Computed values

| compound | space group | case | measured | method | calculated band gap [eV] |
|---|---|---|---|---|---|
| vacancy-ordered double perovskite Cl6Rb2Sn | - | - | optical gap 4.42 eV (powder, diffuse reflectance) | HSE06@PBE | 3.83 |
| ordered Mg0.25Cd0.75S0.5Se0.5 | Cm, No. 8 | under biaxial strain of -2% in the (001) plane | - | WC | 0.93 |
| ordered In0.125Ga0.75Al0.125N | Cm, No. 8 | [100] axis strained uniaxially by -3% | - | HSE06@PBE | 2.94 |
| InTe | R3m, No. 160 | - | InTe (tetragonal TlSe-type, I4/mcm): band gap 0.4 eV (77 K, scanning tunnelling spectroscopy) | HSE06@PBE | 0.66 |
| ordered LuTa0.5Nb0.5O4 | Immm, No. 71 | [001] axis strained uniaxially by +1.2% | - | SCAN | 2.73 |
| WZ AlAs | - | +3% biaxial (0001) strain at constant perpendicular cell length | unstrained AlAs (F-43m): band gap 2.16 eV | DFT (PBE) | 1.21 |
| lonsdaleite (C) | - | under biaxial strain of -1.5% in the (10-10) plane | unstrained C (diamond, Fd-3m): band gap 5.47 eV | GW (G0W0@LDA) | 4.68 |
| AsBiCs2O4 | C2, No. 5 | - | - | DFT (PBEsol) | 2.11 |